DFT results

HgO (P3221), -0.75% biaxial strain in the (10-10) plane; r2SCAN-L; computed Eg: 1.5 eV; vs experiment: unstrained HgO (Pnma): band gap = 2.2 eV (at an unstated temperature)
HgSb2SeSCl2 (Cm), under biaxial strain of -1% in the (100) plane; DD-RSH-CAM (remark: doubtful: the step to a band edge, which was taken from another method's bands, may not hold here); computed Eg: 1.8 eV
Zn2LuSbO6 (R3); HSE12s; computed Eg: 4.5 eV
post-perovskite diiron trioxide; MS-B86bl; computed Eg: 0.2 eV; vs experiment: Fe2O3 (hematite (corundum type), R-3c): band gap = 2.0 eV (literature experiment)
Sc6C (P-31m); r2SCAN+SOC; computed Eg: 0.0 eV
WIn2O6 (C2/m), in the unit cell of Bi2WO6; PBEsol; computed Eg: 0.8 eV
MnCo (P3m1), under biaxial strain of -1.2% in the (10-10) plane; LDA; computed Eg: 0.0 eV
Al6Cu3Ag (P3m1); HSEsol; computed Eg: 0.0 eV